First-principles data

Formula	Symmetry	System	Functional	Remark	Result	experiment
GdAsO4	I41/amd	-	PBE+U	-	lattice constant a 7.251 Å; lattice constant c 6.431 Å	a = 7.14, c = 6.34 Å (diffraction)
VTiP2	Imm2, No. 44	+0.8% biaxial strain in the (010) plane	PBEsol	doubtful: the smearing may have much effect on the result	magnetic moment 0.00 μB per atom	-
Ni9Fe2Mn	P4/mmm, No. 123	-	MACE-MPA-0 (machine-learned potential)	-	volume 11.3 Å³ per atom	-
WNbSi4	Cmmm	-	PBEsol	doubtful: it includes the strain energy of another functional's geometry	formation energy -0.50 eV per atom	-
GeSi7C7Sn	P3m1, No. 156	+1% uniaxial strain along [0001]	PBEsol	-	density of states within about 0.4 eV of the Fermi level 0.146 states/eV per atom; energy relative to the unstrained cell 1.508 meV/atom; uniaxial stress, positive in tension 3.990 GPa	-
AlTi	P-6m2, No. 187	+0.8% biaxial strain in the (11-20) plane	PBEsol	-	volume 16.5 Å³ per atom	-
2H-CuInO2	P63/mmc	-	MACE-MPA-0 (machine-learned potential)	-	bulk modulus 109 GPa	-
calcite-type FeBO3	-	-	HSEsol	not the ground state	largest spin moment on one atom 4.120 μB	ordered moment 4.7 μB (for Fe, 77 K)
Sn2Zn2P3As	C2, No. 5	-1% biaxial strain in the (010) plane	PBEsol+U	-	electron effective mass 0.07 electron masses	-
Ga2TeSe	P3m1	at 6 GPa	PBE+D3(BJ)	doubtful: the gap is so narrow that the bands may be crossed or inverted	calculated band gap 0.12 eV	GaTe0.5Se0.5 (alloy, monoclinic, C2/m): band gap 1.8 eV (nanostructure, photoluminescence)
MgGeN2	P3m1, No. 156	-	PET-OMat-S (machine-learned potential)	-	lowest optical phonon at the zone centre (negative if imaginary) 142.5 cm⁻¹	-
Sn4S2SeTe	Pm	-	LDA	-	formation energy -0.47 eV per atom	-
1T-HfSe2	P-3m1, No. 164	+3% biaxial strain in the (0001) plane, other dimensions held	HSE06@PBE	-	calculated band gap 1.24 eV	unstrained HfSe2 (CdI2 type, P-3m1): band gap 1.13 eV (indirect, optical absorption)
Na2AsF	P-6m2, No. 187	at 5 GPa	MS2	-	density of states within about 0.2 eV of the Fermi level 0.126 states/eV per atom	-
NiCoTe2	P-3m1, No. 164	-1% uniaxial strain along [0001]	PBEsol	-	density of states within about 0.2 eV of the Fermi level 0.792 states/eV per atom; mean Fermi velocity 3.376 10⁵ m/s; energy relative to the unstrained cell 0.828 meV/atom; uniaxial stress, positive in tension -1.444 GPa	-
Bi4NO4Br	C2/m, No. 12	-	WC	-	calculated smallest direct gap 0.480 eV	-
Al8P3As5	Cm, No. 8	Cm order with 50% unlike pairs	GFN1-xTB (tight binding)	-	volume 21.5 Å³ per atom	-
In2GaAlP4	P1	P1 order with 50% unlike pairs	HSE06	-	calculated band gap 2.03 eV	Al0.25Ga0.25In0.5P (alloy, F-43m): band gap 2.25 eV (disordered alloy, at direct-indirect crossover composition)
beta-quartz GeO2	-	-	PBE	doubtful	hole mass (harmonic mean over directions) 3.556 m_e	-
PtVS4	P-3m1, No. 164	on the lattice of SnPtS4	LDA	-	magnetic moment 0.18 μB per atom	-
SrPbAsBr	Pmm2	-	PBEsol+D3(BJ)	doubtful: the gap is so narrow that the bands may be inverted	electron effective mass 0.75 electron masses	-
Sn3STe2	P-3m1, No. 164	-2% uniaxial strain along [0001]	PBEsol	-	lattice constant a 4.356 Å; lattice constant c 10.28 Å; density 6.321 g/cm³; mean distance to the nearest neighbour 3.011 Å; shortest distance from Sn to its first shell of neighbours 2.902 Å; longest distance from Sn to its first shell of neighbours 3.122 Å	-
Ti3Zr2HfN6	C2/m, No. 12	-1.5% biaxial strain in the (001) plane	PBEsol	-	density of states within about 0.4 eV of the Fermi level 0.405 states/eV per atom; energy relative to the unstrained cell 9.209 meV/atom; mean in-plane stress, positive in tension -9.122 GPa	-
SnZrS4	-	two-dimensional structure	PBEsol	-	ionization energy 6.50 eV	-
zinc-blende InAs	-	+2% biaxial strain in the (001) plane	GFN1-xTB (tight binding)	-	energy relative to the unstrained cell 2.791 meV/atom; mean in-plane stress, positive in tension 0.786 GPa	-
NiPtCo6	P-6m2, No. 187	+0.8% uniaxial strain along [0001]	SevenNet-l3i5 (machine-learned potential)	-	energy relative to the unstrained cell 0.778 meV/atom; uniaxial stress, positive in tension 2.702 GPa	-
Ge3N4	I-43d	-	PBEsol	-	lowest optical phonon at the zone centre (negative if imaginary) 141.8 cm⁻¹; mean electronic relative permittivity 5.752	-
ZnGeSi2N4	I-4, No. 82	at 8 GPa	r2SCAN	-	density of states within about 0.2 eV of the Fermi level 0.067 states/eV per atom	-
MnSrCO2	Pmmm, No. 47	-1% uniaxial strain along [100]	PBEsol	-	calculated band gap 0.00 eV	-
MoS2	-	two-dimensional structure, +1% biaxial strain in its plane	GFN1-xTB (tight binding)	-	calculated band gap 1.08 eV	-
SnNiCu2	Pm, No. 6	+1.5% shear strain between [001] and [010]	LDA	-	density of states within about 0.2 eV of the Fermi level 0.432 states/eV per atom; energy relative to the unstrained cell 0.478 meV/atom; shear stress 0.810 GPa	-
Ga2PdLi	P4/mmm, No. 123	P4/mmm order with 67% unlike pairs	SevenNet-l3i5 (machine-learned potential)	-	energy relative to the Fm-3m order 44.26 meV/atom	-